First-principles data

[DFT (PBEsol)] HfSiO4 (#113), at 2.5 GPa: V/N = 10.0 A^3/atom [experimental value: HfSiO4 (I41/amd) at ambient pressure: volume = 10.73 Å³/atom (diffraction)]
[vdW-DF-cx] LaOBiS2 (P4/nmm), +1.5% uniaxial strain along [110]: V/N = 22.9 A^3/atom
[DFT (PBE)] LiS (#189): V/N = 16.9 A^3/atom
[RPBE] KYS2 (#166), at 3 GPa: V/N = 25.5 A^3/atom [experimental value: KYS2 (R-3m) at ambient pressure: volume = 25.54 Å³/atom (293 K, diffraction)]
[GFN1-xTB (tight binding)] SnSi2Ge3 (#21), -1% biaxial strain in the (001) plane: V/N = 24.2 A^3/atom
[r2SCAN meta-GGA] Cu2Sc3GaO8 (#166), -3% biaxial strain in the (11-20) plane: V/N = 11.1 A^3/atom
[SevenNet-0 (machine-learned potential)] RuNbO4 (#65): V/N = 11.6 A^3/atom
[CHGNet 0.3.0+D3(BJ) (machine-learned potential)] TaNbO5 (#6), -0.75% uniaxial strain along [001]: V/N = 14.1 A^3/atom
[r2SCAN meta-GGA] rhombohedral RbGeI3 (#160): V/N = 43.4 A^3/atom [experimental value: RbGeI3 (Pm-3m): volume = 43.07 Å³/atom (diffraction)]
[DFT (PBEsol)] CsCl-type LiPd (#221): V/N = 12.9 A^3/atom [experimental value: volume = 13.31 Å³/atom (diffraction)]
[PET-OMat-S (machine-learned potential)] MgCoO2 (#156) (remark: not the ground state): V/N = 12.3 A^3/atom
[RPBE] Na2YSe2F (#65): V/N = 25.3 A^3/atom